Benchmark for C3H16Cd2N2O14S3 (P-1)

Volume: calculated: r2SCAN+rVV10 9.05 Å³/atom | expt.: 9.49 Å³/atom (293 K, diffraction)